According to rev-vdW-DF2, 2H-WS2 (ε_[1-100] = -1%, uniaxial) has a mean atomic volume of 17.9 Å³/atom. Experiment gives unstrained WS2 (P63/mmc) a volume of 17.68 Å³/atom (diffraction). At the PET-MAD-S 1.6 (machine-learned potential) level, Rb2AuBr (space group Fm-3m, no. 225) shows a K_0 of 24 GPa. At the SG4 level, NbWSi (space group Pnma, no. 62) shows a mean atomic volume of 15.3 Å³/atom. At the DFT-PBEsol level, NaScBi2O6 (space group R3, no. 146) shows a theoretical band gap E_g of 0.74 eV. According to DFT-PBEsol, MgO (ε_[001] = +1%, uniaxial) has a theoretical band gap E_g of 4.57 eV. Measurements on unstrained MgO (Fm-3m) find a band gap of 7.8 eV. At the DFT-r2SCAN level, Rb2CdF4 (space group I4/mmm, no. 139) (+0.8% isotropic strain within the (001) plane) (remark: without LO-TO splitting) shows a maximum zone-center phonon frequency (no LO-TO splitting) of 407 cm^-1. According to DFT (LDA), YPd3Al2 (space group P6/mmm, no. 191) has a ΔE_f of -0.91 eV per atom. According to DFT-HSE06, perovskite Ni3MgC has a theoretical band gap E_g of 0.00 eV. When it is measured, the band gap is 0 eV (perovskite, a metal, no gap). According to MS2, MgTiGa2 (space group P4/mmm, no. 123) (ε_[001] = -0.8%, uniaxial) has an electronic density of states near the Fermi level (within about 0.2 eV) of 0.360 states/eV per atom, a ⟨v_F⟩ of 5.567 10⁵ m/s, an elastic strain energy of 0.613 meV atom⁻¹ and an applied uniaxial stress (σ > 0 for tension) of -1.189 GPa. At the DFT-r2SCAN level, BaCu2Sn2 (space group C2/m, no. 12) shows a mass density of 6.845 g/cc, a mean nearest-neighbour distance of 2.746 Å, an a of 11.90 Å, a unit-cell parameter b of 4.372 Å, a c of 4.894 Å and an angle between the a and c axes of the conventional cell of 107.1 °. According to DFT-PBEsol, InB3N4 (space group P-43m) has a theoretical smallest direct gap of 3.389 eV. According to DFT-PBEsol, Si2Te3S (space group C2, no. 5) (remark: doubtful) has a low-frequency dielectric constant of 11.6. According to r2SCAN+D3(BJ), GeSiC2 (space group P-4m2, no. 115) (+1.2% isotropic strain within the (001) plane) has an elastic strain energy of 4.049 meV atom⁻¹ and an average in-plane stress (σ_xx + σ_yy)/2 (tensile > 0) of 4.915 GPa. According to N12, ZnAc2O4 (space group I4/mmm, no. 139) has a stiffness matrix element C13 of 101.3 GPa, a stiffness matrix element C33 of 239.0 GPa, a stiffness matrix element C44 of 66.92 GPa, a Voigt-Reuss-Hill Poisson ratio ν_VRH of 0.300, a polycrystalline longitudinal sound velocity of 4.976 km/s and a polycrystalline shear wave velocity of 2.660 km/s. At the GFN1-xTB (tight binding) level, rock-salt PbTe (ε_[111] = +1.2%, uniaxial) shows an elastic strain energy of 0.581 meV atom⁻¹ and an applied uniaxial stress (σ > 0 for tension) of 0.499 GPa. At the PET-OMat-S (machine-learned potential) level, Hf4CN2 (space group I4/mmm) shows a lowest zone-center optical phonon frequency (negative if imaginary) of 123.5 cm^-1.